Calculated properties

We ran HSE06@PBE on α-NaAlH₄ (under biaxial strain of -3% in the (001) plane) and found that its theoretical lowest direct bandgap is 5.875 eV. When Hf₃TiSe₈ [Pmm2, #25] is calculated with HSE06+D3(BJ), the theoretical lowest direct bandgap is 1.296 eV. When SnZnS₂ [R3̄m, #166] (+1% axial strain in the [0001] direction) is calculated with rev-vdW-DF2, the theoretical lowest direct bandgap is 0.827 eV. When Cs2SiS4 [C2/m] is calculated with r2SCAN0, the theoretical lowest direct bandgap is 4.762 eV. We ran DFT-PBEsol on YNbO4 [Cmmm] and found that its theoretical lowest direct bandgap is 2.453 eV. In the lab, YNbO4 (monoclinic fergusonite, C2/c) shows a band gap of 4.55 eV (powder, UV-vis diffuse reflectance). We ran DFT-PBE on HgInGaTe₄ [I4̄, #82] and found that its theoretical lowest direct bandgap is 0.609 eV. We ran DFT-PBEsol on zinc-blende SnC [F4̄3m, #216] and found that its theoretical lowest direct bandgap is 0.776 eV. We ran DFT-r2SCAN on BaCaHfZrO₆ [I4̄, #82] (under biaxial strain of -0.5% in the (100) plane) and found that its theoretical lowest direct bandgap is 4.426 eV. When CdPb5S6 [Cmm2] (on the lattice of CdSn5S6) is calculated with GLLB-SC, the theoretical lowest direct bandgap is 1.044 eV. When YGaN₂ [I4₁/amd, #141] is calculated with DFT-HSE06, the theoretical lowest direct bandgap is 2.694 eV. We ran PBE0@PBE on an ultrathin sheet of HfZrS₄ (+3% in-plane uniaxial strain perpendicular to the shortest lattice vector, other dimensions fixed) and found that its theoretical lowest direct bandgap is 2.982 eV. We ran HSE06@PBE on NaS [P6₃/mmc, #194] (at a pressure of 6 GPa) and found that its theoretical lowest direct bandgap is 2.462 eV. We ran PBE+U on LuTlSe₂ [R3̄m, #166] (keeping the ScTlSe₂ lattice) and found that its theoretical lowest direct bandgap is 1.903 eV. We ran GLLB-SC on zinc-blende InP and found that its theoretical lowest direct bandgap is 1.674 eV. In experiments on it, the band gap is 1.35 eV (300 K). We ran DFT (LDA) on RbAlO2 [Fd-3m] (+3% biaxial strain in the (110) plane) and found that its theoretical lowest direct bandgap is 2.807 eV. When a sheet of InSbSe2Te is calculated with PBE0@PBE, the theoretical lowest direct bandgap is 2.202 eV.